Compound & Space group & System & Method & Remark & Calculated band gap [eV] & experimental value \\
\hline
LaYSc$_2$O$_6$ & P$\bar{3}$m1 & - & PBEsol & - & 3.26 & - \\
InGa$_6$Sb$_7$ & R3m & - & r2SCAN & doubtful: so small a gap may close between the k-points & 0.08 & - \\
AgNiAl$_3$ & R3m & - & LDA & - & 0.00 & - \\
SnO2 & P42/nmc & - & r²SCAN0 & - & 3.51 & SnO2 (phase not stated): band gap 3.6 eV (macroscopic bulk) \\
VP2O7 & P21 & +2.4% biaxial strain in the (100) plane & HSE06 & - & 2.78 & - \\
Ti$_2$MoPtSi$_4$ & Pm & ε$_{biax}$ = +3% in the (001) plane & r2SCAN & - & 0.00 & - \\
NiAs & F-43m & - & r2SCAN & - & 0.00 & NiAs (niccolite, P63/mmc): band gap 0 eV (metallic, no gap) \\
SnPb2CGe2 & I-4m2 & - & AM05 & - & 0.00 & - \\
CaBe$_2$As$_2$ & P$\bar{3}$m1 & - & HSE06@PBE & - & 1.37 & - \\
luzonite-type In$_3$GaAs$_4$ & P$\bar{4}$3m & - & r²SCAN+rVV10 & - & 0.25 & In3GaAs4 (alloy, F-43m): band gap 0.57 eV (13 K, photoluminescence) \\
ZnSn$_3$O$_4$ & P4mm & - & HSE06@PBE & - & 1.73 & - \\
Ru$_3$Ir & Imm2 & ε$_{biax}$ = +0.8% in the (100) plane & r²SCAN+rVV10 & - & 0.00 & - \\
Sr2CuCl4I2 & I4/mmm & - & PBE & - & 0.00 & - \\
TiMoTe$_4$ & C2/m & under uniaxial strain of +2% in the [010] direction, other dimensions fixed & LDA & - & 0.00 & - \\
B2 MgAu & Pm$\bar{3}$m & P = 4 GPa & PBEsol & - & 0.00 & - \\
CdI4Pb & P3m1, no. 156 & - & HSEsol & doubtful: the step to a band edge, which was taken from another method's bands, may not hold here & 2.61 & - \\
CsPbBrCl$_2$ perovskite & P4/mmm & ε_[001] = +1.5%, uniaxial & GW (G₀W₀@PBE) & - & 2.70 & unstrained CsPbBrCl2 (alloy, Pnma): band gap 2.88 eV \\
L10 NiFe & - & ε_[100] = +0.5%, uniaxial & PBE & - & 0.00 & - \\
LiScS2 & P3m1 & +1.5% biaxial strain in the (0001) plane & HSEsol & - & 1.79 & - \\
Ti$_2$CN & C2/m & R$\bar{3}$m-type ordering & SCAN & - & 0.00 & - \\
NaBH$_4$ & Cmcm & - & PBEsol & - & 6.36 & - \\
rock-salt TiN & Fm$\bar{3}$m & - & BLYP & - & 0.00 & band gap 0 eV (rock-salt (B1), a metal, no gap) \\
SnGePb$_4$ & P3m1 & - & MS2 & - & 0.00 & - \\
Pb$_2$ZrSnO$_6$ & P4mm & - & HSE06@PBE & - & 3.48 & - \\
AlNbO4 & P-4m2 & at 10 GPa & LDA & - & 2.25 & - \\
Na2YAuCl6 & Fm-3m & at 2 GPa & HSE06 & - & 3.08 & - \\
cubic GeSe & - & - & HSE06 & - & 0.20 & GeSe (Pnma): band gap 1.08 eV (indirect) \\
MgAl$_2$HfO$_6$ & P4/mmm & - & r2SCAN & - & 2.88 & - \\
LiAgTaNbO6 & R3 & - & HSE06@PBE & - & 4.09 & - \\
HfSnS4 & - & sheet & HSE06 & - & 1.19 & - \\
SrTiO$_3$ & R3m & - & WC & - & 1.90 & SrTiO3 (perovskite): band gap 3.2 eV (indirect, approximate) \\
CrTaS$_2$Se$_2$ & P3m1 & ε$_{biax}$ = +1.5% in the (0001) plane & r²SCAN+rVV10 & - & 0.00 & - \\